NiCu2Al2 (space group Cm) was studied in DFT (r2SCAN), where its enthalpy of formation equals -0.33 eV atom⁻¹.
Within PBEsol+D3, monoclinic In₈Al₂As₈BiSb (space group Pm, #6) (remark: doubtful: it includes the strain energy of another functional's geometry) is found to have an enthalpy of formation of -0.18 eV atom⁻¹.
Within hybrid DFT (HSE06), orthorhombic Cd₃ZnSSe₃ (space group Amm2, #38) is found to have a calculated band-gap energy of 1.54 eV.
Within DFT (r2SCAN), monoclinic Sr₂Mg₂GaSn (space group P2₁/m, #11) is found to have an average DOS within approximately ±0.4 eV of the Fermi level of 0.418 states/eV per atom.
Within hybrid DFT (HSE06), orthorhombic Fe₅CoPt₄ (space group Pmmm, #47) is found to have a calculated band-gap energy of 0.00 eV.
Within DFT (r2SCAN), the (001) surface of monoclinic Cu₂HfSSe₂ (space group C2/m, #12) (13.3 Å thick layer) is found to have a surface energy per unit area of 0.41 J m-2.
Within mBEEF, monoclinic ZrMo₃C₂N₂ (space group C2/m, #12) is found to have an average DOS within approximately ±0.2 eV of the Fermi level of 0.223 states/eV per atom.
Within WC, cadmium substituting for gallium (Cd_{Ga}) in chalcopyrite CuGaS₂ (space group I4̄2d, #122) (1-in-8 replacement) is found to have a calculated largest gap near EF of 0.995 eV and a calculated energy gap between occupied and unoccupied states of 0.000 eV. Experimentally, undoped CuGaS2 (chalcopyrite, I-42d) has a band gap of 2.43 eV.